DFT results

compound  symmetry  theory  static permittivity  measured
V3TaO10  P4/n  r2SCAN+rVV10  56.4  -
Pb2FeNbO6  R3  PBEsol+U  129.4  Pb(Fe0.5Nb0.5)O3 (alloy): static permittivity = 2000 (ceramic, 298 K, approximate value, bulk pressed pellets)
Sn2Bi2O7  P212121  r2SCANh  25.1  -
TiCaO3  R3c  r²SCAN  53.3  TiCaO3 (perovskite, Pnma): static permittivity = 165 (298 K)
anorpiment (As2S3)  P-1  r2SCAN+D4  7.9  As2S3 (amorphous): static permittivity = 8.1 (10^3 to 10^6 Hz)
CaVO3  P-1  r2SCAN+U, with HSE06's ε∞  16.1  -
TiIn2O5  Pnma  r2SCANh  21.9  -
NiV2O6  P21/c  r2SCAN+U, with HSE06's ε∞  23.4  -
CaZnTi2O6  P42mc  r2SCANh  181.0  -
HfSi  F-43m  HSE06+D3  23.8  -
Li2Sn2Te3  R-3m  HSE06+D3  87.5  -
Nb6HfBaK3Rb3O21  R3  r²SCAN  42.3  -
Be2LiNa3F8  P21/c  r²SCAN  6.0  -
InAs  -  HSEsol  14.7  static permittivity = 15.15 (4 K, infrared optical data)
CdMgSi2P4  Pc  HSEsol  10.5  -
ScSbS3  Pnma  r2SCANh  21.0  -